Formula, Space group, System, Method, Remark, Result, observed
La2OsRhSi4, Amm2, -, DFT-PBEsol, -, electronic DOS in a window of about ±0.2 eV centered on the Fermi energy 0.453 states/eV per atom, -
NbSe2Cl2, -, "2D sheet, uniaxial strain of +2% in the sheet plane, transverse to the shortest primitive vector", hybrid DFT (HSE06), -, unit cell dimension a 6.317 Å; lattice parameter b 11.61 Å; ⟨dNN⟩ 2.463 Å; thickness d from the bottommost to the topmost atom 4.312 Å; shortest bond length from Nb to its first coordination sphere 2.592 Å; longest Nb bond length in the first coordination shell 2.970 Å, -
Fe3Co3Ni2, Fmmm, -, hybrid DFT (HSE06), -, magnetic moment 1.94 Bohr magnetons per atom, -
Au7LaO12, No. 204, at the lattice parameters of LaCu7O12, hybrid DFT (HSE06), -, electronic DOS in a window of about ±0.4 eV centered on the Fermi energy 0.154 states/eV per atom, -
MnCaF6, No. 12, -, hybrid DFT (HSE06), -, largest local magnetic moment (spin contribution) 2.863 μ_B; energy per atom referenced to the R-3 structure 0.19 meV atom⁻¹, -
PtS2, No. 166, at 4 GPa, SevenNet-l3i5+D3(BJ) (machine-learned potential), -, average volume per atom 19.7 Å³ per atom, PtS2 (P-3m1) at ambient pressure: volume 18.26 Å³/atom (diffraction)
Sn3CdO4, No. 99, -, N12, -, calculated energy band gap 0.00 eV, -
HgPd2MgSr, No. 119, -, hybrid DFT (HSE06), without LO-TO splitting, top zone-centre optical mode 205 1/cm, -
MoP2, Cmc21, -, DFT (r2SCAN), -, unit cell dimension a 3.162 Å; lattice parameter b 11.20 Å; unit-cell edge length c 5.002 Å; crystal density 5.923 g/cc; ⟨dNN⟩ 2.267 Å; shortest bond length from P to its first coordination sphere 2.160 Å, "a = 3.145, b = 11.184, c = 4.984 Å (X-ray powder diffraction, on the paper's own axes)"
Al3Ga3As4Sb2, No. 156, -, hybrid DFT (HSE06), -, ΔHf -0.40 eV atom⁻¹, -
ScTa3, Fm-3m, -, SevenNet-l3i5 (machine-learned potential), -, ΔHf 0.22 eV atom⁻¹, -
Sn2TiO4, P42/mbc, +3% biaxial strain in the (001) plane, DFT-PBEsol, -, "directional harmonic mean hole mass ⟨1/mh*⟩⁻¹ 0.850 m_e; total energy per atom referenced to zero strain 10.82 meV atom⁻¹; average in-plane normal stress (+ tensile, − compressive) 3.881 GPa", -